Calculated properties

## Fe$_{4}$O$_{6}$·3H$_{2}$O (space group P1, No. 1)
r2SCAN+rVV10 results
calculated E$_{g}$: 1.19 eV

## Na3Fe4O8 (space group P1)
r2SCAN+rVV10 results
calculated E$_{g}$: 0.32 eV

## Sn$_{2}$Zr$_{5}$Te$_{2}$S$_{10}$ (space group Pm, No. 6), no spin
r2SCAN+rVV10 results
calculated E$_{g}$: 0.64 eV

## KFeC$_{3}$N$_{3}$ (space group R$\bar{3}$m, No. 166)
r2SCAN meta-GGA results
calculated E$_{g}$: 2.94 eV

## CsSbTeO$_{6}$ (space group Imma, No. 74)
HSE06 hybrid DFT results
calculated E$_{g}$: 2.75 eV

## yttrium orthotantalate (YTaO$_{4}$) (space group I4$_{1}$/amd, No. 141)
DFT (PBE) results
calculated E$_{g}$: 4.46 eV
measured: YTaO4 (phase not stated): optical gap 5.2 eV (luminescence excitation spectrum)

## Sr2Mn3P3F (space group P4/nmm)
r2SCAN+rVV10 results
calculated E$_{g}$: 0.58 eV

## ordered Cs$_{0.75}$Rb$_{0.25}$Pb (space group Pmn2$_{1}$, No. 31)
r2SCAN meta-GGA results
calculated E$_{g}$: 0.85 eV

## ScRu6P4 (space group P-6m2)
r2SCAN meta-GGA results
calculated E$_{g}$: 0.00 eV

## boric oxide (B$_{2}$O$_{3}$) (space group C2, No. 5)
DFT (PBE) results
calculated E$_{g}$: 6.54 eV
measured: B2O3 (α, hexagonal, P3121): band gap 9.0 eV

## ordered K$_{0.5}$Li$_{0.5}$BeF$_{3}$ (space group C2/c, No. 15)
HSE06 hybrid DFT results
calculated E$_{g}$: 10.09 eV

## lutetium oxide bromide (LuOBr) (space group P4/nmm, No. 129)
DD-r2SCANH with spin-orbit coupling results
calculated E$_{g}$: 6.43 eV

## AlBe$_{2}$CuSe$_{4}$ (space group Pc, No. 7)
HSE06 hybrid DFT results
calculated E$_{g}$: 3.23 eV

## B2H6 (space group P21/c)
HSE06 hybrid DFT results
calculated E$_{g}$: 6.84 eV

## Ta$_{2}$Se (space group P4/nmm, No. 129)
rev-vdW-DF2 results
calculated E$_{g}$: 0.00 eV
measured: band gap 0 eV (a metal, no gap)

## NdNaSe$_{2}$ (space group P$\bar{3}$m1, No. 164)
HSE06 hybrid DFT results
remark: 4f levels left out
calculated E$_{g}$: 2.46 eV

## Al$_{3}$Co$_{4}$NbGe (space group R3m, No. 160)
r2SCAN meta-GGA results
calculated E$_{g}$: 0.00 eV

## Sr$_{2}$GeSe$_{4}$ (space group Ama2, No. 40)
HSE06 hybrid DFT results
calculated E$_{g}$: 2.71 eV
measured: band gap 2.0 eV (optical)

## RbTl4F5 (space group R3)
PBE0 results
calculated E$_{g}$: 5.31 eV

## La$_{3}$CO$_{2}$I$_{3}$ (space group P$\bar{1}$, No. 2)
HSE06 hybrid DFT results
calculated E$_{g}$: 1.09 eV

## ZnLu$_{2}$BaO$_{5}$ (space group Immm, No. 71)
r2SCAN meta-GGA results
calculated E$_{g}$: 2.80 eV

## VScAg$_{2}$S$_{4}$ (space group C2/m, No. 12)
r2SCAN meta-GGA results
calculated E$_{g}$: 0.34 eV

## AgBeP (space group F-43m)
HSE06 hybrid DFT results
calculated E$_{g}$: 0.00 eV

## half-Heusler NiLuSb (space group F$\bar{4}$3m, No. 216)
r2SCAN+rVV10 results
calculated E$_{g}$: 0.31 eV

## ordered LiIn$_{0.5}$Al$_{0.5}$S$_{2}$ (space group P$\bar{4}$2m, No. 111)
r2SCAN+rVV10 results
calculated E$_{g}$: 2.62 eV

## alpha-germanium
HSE06 hybrid DFT results
calculated E$_{g}$: 0.81 eV

## Ir$_{2}$ScSi$_{2}$ (space group P4/nmm, No. 129)
r2SCAN meta-GGA results
calculated E$_{g}$: 0.00 eV

## SnICl (space group Pmn21)
HSE06 hybrid DFT results
calculated E$_{g}$: 3.13 eV

## YRb$_{3}$F$_{6}$ (space group P2$_{1}$/c, No. 14)
HSE06 hybrid DFT results
calculated E$_{g}$: 8.43 eV

## ordered Cs$_{0.5}$Rb$_{0.5}$LuO$_{2}$ (space group P$\bar{6}$m2, No. 187)
HSE06 hybrid DFT results
calculated E$_{g}$: 4.31 eV

## Be$_{5}$Na$_{2}$P$_{4}$ (space group P$\bar{4}$m2, No. 115)
r2SCAN meta-GGA results
calculated E$_{g}$: 1.12 eV

## Cu$_{2}$CsBr$_{3}$ (space group Cmcm, No. 63)
HSE06 hybrid DFT results
calculated E$_{g}$: 3.07 eV
measured: optical gap 3.89 eV (powder, photoluminescence excitation peak at room temperature)